Simulation summary

- AuSbTe2 (R3m, No. 160): DFT (PBE) density of states N(E) averaged over approximately E_F ± 0.2 eV 0.598 states/eV per atom, ⟨v_F⟩ 8.058 10⁵ m/s
- ordered Sn0.2Ge0.4Si0.4 (Cm, No. 8): DFT-LDA average volume per atom 23.3 Å3/atom
- ordered Mg0.5Zn0.5O (Cm, No. 8), Sn_Zn defect (site 2 of 3), sublattice concentration 1/6: DFT (PBE) (remark: doubtful: it includes the strain energy of another functional's geometry) substitution energy 1.68 eV
- ordered TaWSe3.5Te0.5 (P1, No. 1), I_Se defect (site 6 of 7), sublattice concentration 1/14: PET-MAD-S 1.6 (machine-learned potential) (remark: doubtful: it includes the strain energy of another functional's geometry) substitution energy 0.76 eV
- Sb2Se2Te (R-3m), sheet, 2 layers: PBE+D3(BJ) ionization potential 5.09 eV
- V2MnFe (P4/mmm, No. 123): r2SCAN meta-GGA (remark: doubtful) formation enthalpy -0.16 eV atom⁻¹
- AsP (R3m, No. 160), (11-20) surface, 16.3 Å thick layer: PBE+D3(BJ) (remark: doubtful: it includes the strain energy of another functional's geometry) surface formation energy 1.00 J/m^2
- SrCaTiSnO6 (Pmmm): BLYP hole eff. mass (directional harmonic avg.) 1.232 m_e
- MgZn2O3 (P3m1, No. 156): PBE+D3 computed maximum bandgap in the neighbourhood of the Fermi energy 1.217 eV, computed E_LUMO − E_HOMO 1.217 eV [lab value: MgZn2O3 (alloy, P63mc): band gap 3.99 eV (film, optical transmission)]
- ordered Sn0.5Si0.25Ge0.25 (Imm2, No. 44): PET-OMat-S (machine-learned potential) polycrystalline P-wave velocity 4.343 km/s, transverse elastic wave velocity in the polycrystal 2.548 km/s, elastic Debye temperature θ_D 273.9 K
- Nb2Cr2CN (P4mm, No. 99): DFT (PBEsol) density of states N(E) averaged over approximately E_F ± 0.4 eV 0.450 states/eV per atom
- LaYNb2O8 (C2, No. 5), Nb_i^× defect, 24-atom host supercell, chemical potentials taken from the elemental phases: PET-OMat-S (machine-learned potential) defect formation energy 2.53 eV